DFT results

Q: What does LDA give for Ga3Al3N4Sb2 (P3m1) (remark: doubtful: the average over energy may be far from the value at the Fermi level itself, and can even change the other way)?
A: The density of states within about 0.4 eV of the Fermi energy is 0.207 states/eV per atom.

Q: What does r²SCAN give for Na2CO3 (C2/m) (-1% biaxial strain in the (010) plane)?
A: The calculated minimum direct band gap is 5.055 eV.

Q: What does r²SCAN give for In₃AlP₂Sb₂ (No. 160)?
A: The heat of formation is -0.24 eV/atom.

Task: estimate the PW91 result for Be2Os (P63/mmc).
Answer: density of states within about 0.4 eV of the Fermi energy 0.513 states/eV per atom

Task: estimate the GGA-PBEsol result for Ba2Li2CS (P-6m2).
Answer: calculated minimum direct band gap 0.624 eV

Q: What does MACE-MPA-0 (machine-learned potential) give for HfMoSi₄ (hafnium molybdenum silicide) (No. 22)?
A: The arithmetic mean of the Voigt and Reuss shear moduli is 105.7 GPa and the modulus of elasticity (Hill average) is 266.6 GPa.

Q: What does EAM (force field) give for gamma-Ni (-0.8% uniaxial strain parallel to [001])?
A: The volume per atom is 10.9 A^3/atom.
Experimentally, unstrained Ni (Fm-3m) has a volume of 10.94 Å³/atom (293 K, diffraction).

Q: What does GGA-PBEsol give for Li₂TaNbO₆ (lithium tantalum niobium oxide) (No. 148) (-3.6% uniaxial strain parallel to [0001])?
A: The avg. transverse strain εT is 1.195 %.

Q: What does GGA-PBEsol give for 4H-SiC (P63mc)?
A: The average electron effective mass is 0.35 m_e.
Experimentally, it has an electron mass of 0.4 m_e (4H, per valley with 3 valleys, used for Richardson constant on (0001)).

Task: estimate the r2SCAN+rVV10 result for PtIrAl intermetallic (No. 156) (at the lattice parameters of PtCuAl).
Answer: density of states within about 0.2 eV of the Fermi energy 0.335 states/eV per atom and mean magnitude of the group velocity on the Fermi surface 7.758 10⁵ m/s

Task: estimate the MACE-MPA-0+D3(BJ) (machine-learned potential) result for HfSnO4 (Cmmm).
Answer: energy difference ΔE with respect to the P-4m2 phase -72.26 meV atom⁻¹

Q: What does GGA-PBE give for Sr₂ZrNbO₆ (strontium zirconium niobium oxide) (No. 12)?
A: The volume per atom is 13.7 A^3/atom.